## TaN (P63/mmc), at the lattice parameters of MoN
WC results
density of states within about 0.2 eV of the Fermi level: 0.247 states/eV per atom
mean Fermi velocity: 5.404 10⁵ m/s

## beta-AlNi
SevenNet-l3i5 (machine-learned potential) results
bulk modulus: 163 GPa
experiment: bulk modulus = 166 GPa

## Zr4V4W3Re (C2/m), +2% uniaxial strain along [100]
revPBE results
remark: doubtful
density of states within about 0.4 eV of the Fermi level: 0.970 states/eV per atom

## AgZrSiAs (P4/nmm)
SevenNet-l3i5 (machine-learned potential) results
bulk modulus: 109 GPa

## Na2Pt (P63/mmc), +0.5% biaxial strain in the (10-10) plane
PBE results
energy relative to the unstrained cell: 0.056 meV/atom
mean in-plane stress, positive in tension: 0.218 GPa

## InGaP2 (Pmn21), -2.25% biaxial strain in the (001) plane
PBE results
remark: doubtful
static dielectric constant: 13.6

## TlFe3Te3 (P63/m)
PBEsol results
volume: 21.7 Å³/atom
experiment: volume = 22.84 Å³/atom (diffraction)

## MoAu7 (Im-3m)
PBE results
formation energy: 0.27 eV/atom

## WHfN2 (P-6m2), +1% (10-10) biaxial strain
PBE results
density of states within about 0.2 eV of the Fermi level: 0.157 states/eV per atom
mean Fermi velocity: 2.881 10⁵ m/s

## ZnKCsSe2 (P-4m2)
PBEsol results
remark: doubtful
mean electronic relative permittivity: 5.949
long-wavelength refractive index (mean over directions): 2.439

## GeTiO3 (Pm-3m)
WC results
remark: doubtful
mean electron effective mass: 0.28 m_e

## NaCs2Cl3 (P-3m1)
PET-MAD-S 1.6 (machine-learned potential) results
remark: without LO-TO splitting
highest zone-center phonon frequency: 183 cm-1

## willemite-II Si3N4 (I-43d)
r²SCAN results
remark: doubtful: it includes the strain energy of another functional's geometry
energy relative to the P63/m structure: 99.47 meV/atom

## AlGa2ScN4 (P-42m), +0.5% (001) biaxial strain
PBE results
hole mass (harmonic mean over directions): 1.661 m_e

## Mn3FeF8 (P2/m)
PBE+U results
largest spin moment on one atom: 4.664 μB

## Ga4NiLu (Cmcm)
PBE results
net magnetic moment: 0.00 μB/atom

## SnSi3 (R3m), +1% [11-20] uniaxial strain
PET-OMAD-S (machine-learned potential) results
lowest optical phonon at the zone centre (negative if imaginary): 63.35 cm⁻¹

## Mo3WN2 (Imm2)
WC results
density of states within about 0.2 eV of the Fermi level: 0.544 states/eV per atom

## In2Sc2YN5 (I4mm)
LDA results
formation energy: -1.29 eV/atom

## RbAlO2 (Fd-3m)
LDA results
shear modulus (Hill average): 41.85 GPa
Young's modulus (Hill average): 110.7 GPa
elastic constant C11: 124.6 GPa
elastic constant C12: 94.14 GPa
elastic constant C44: 80.01 GPa

## TiAl2PbO6 (P4/mmm)
revPBE results
hole mass (harmonic mean over directions): 2.304 m_e

## Ga3InTeSe3 (P3m1), +2% (0001) biaxial strain
PBE+D3(BJ) results
lattice constant a: 3.985 Å
lattice constant c: 16.04 Å
density: 5.185 g/cm³
mean distance to the nearest neighbour: 2.562 Å
shortest distance from Te to its first shell of neighbours: 2.783 Å
longest distance from Te to its first shell of neighbours: 2.783 Å

## CoPt3Ni4Si8 (Cm), -0.5% uniaxial strain along [001]
PBEsol results
longest distance from Pt to its first shell of neighbours: 2.866 Å
mean transverse strain: 0.160 %

## AlBaGe (P-6m2), (0001)-plane biaxial strain: +2.25%, cell clamped out of plane
PBE+D3(BJ) results
density of states within about 0.2 eV of the Fermi level: 0.547 states/eV per atom
mean Fermi velocity: 4.648 10⁵ m/s
energy relative to the unstrained cell: 11.00 meV/atom
mean in-plane stress, positive in tension: 2.664 GPa